r2SCAN+rVV10 predicts that NbSb4TiZn2Zr8 in P4_2/mcm has a modulus of rigidity of 65 GPa and a modulus of elasticity in tension of 167 GPa.
r2SCAN+U gives MnNi3O5 in C2/m (remark: the magnetic order is undecided) a maximum local magnetic moment of 2.72 Bohr magnetons, a μ0M of 0.39 T and an E(lowest non-FM order) − E(FM) of -59 meV per magnetic atom.
r2SCAN meta-GGA gives AsCu2Se3 in Fdd2 a ΔHf of -0.13 eV atom⁻¹.
r2SCAN meta-GGA predicts that the (102) surface of BaCaH4 in P4/nmm has a specific surface energy of 0.40 J/m2.
r2SCAN meta-GGA predicts that the (133) facet of orthorhombic BMn2 in Fddd has a WF of 4.35 eV.
r2SCAN meta-GGA gives the (0001) surface of AgNb3S6 in P63/mcm a specific surface energy of 0.32 J/m2.
r2SCAN meta-GGA gives KSr3Ir2Ta2O12 in P42/n a volumetric mass density of 8.20 g/cm^3, a signed distance to the hull of all other phases (positive above) of 11 meV per atom, a cohesive energy of 6.06 eV atom⁻¹ and a N(EF) of 0.27 per eV per atom.
r2SCAN+U predicts that Cu6GdLa17O36 in Cm has a ΔHf of -3.02 eV atom⁻¹.
r2SCAN meta-GGA gives CsBaBi2Nb3O12 in Cm a volumetric mass density of 6.35 g/cm^3, a signed distance to the hull of all other phases (positive above) of 84 meV per atom and a cohesive energy of 5.65 eV atom⁻¹.
r2SCAN meta-GGA predicts that the (010) surface of CsC6O3NH4 in P21/c has a specific surface energy of 0.12 J/m2.
r2SCAN+rVV10 predicts that elpasolite Cs2NaLuCl6 in Fm-3m has a ΔHf of -2.52 eV atom⁻¹. Experiment gives Cs2NaLuCl6 (Fm-3m) a formation enthalpy of -2390 kJ/mol (ideal cryolite (elpasolite), cubic, single crystal, 298 K, solution calorimetry with thermochemical cycle).
r2SCAN meta-GGA gives Ni2RhSi6 in Cmmm a net magnetic moment μ of 0.00 μB per atom.
r2SCAN meta-GGA predicts that CuSe4Ta2 in Pmn2_1 has a ΔHf of -0.80 eV atom⁻¹.
r2SCAN meta-GGA gives Lu2OF4 in P42/m a volumetric mass density of 7.89 g/cm^3, a signed distance to the hull of all other phases (positive above) of 145 meV per atom and a cohesive energy of 6.30 eV atom⁻¹.
HSE06 hybrid DFT gives Mg6N9NbSb2 in C2/m a calculated energy gap of 2.82 eV.
r2SCAN meta-GGA gives BaN2Ta in P4/nmm (remark: the magnetic order is undecided) a maximum local magnetic moment of 0.09 Bohr magnetons, a μ0M of 0.07 T and a magnitude of the spin polarisation P at the Fermi energy of 35 %.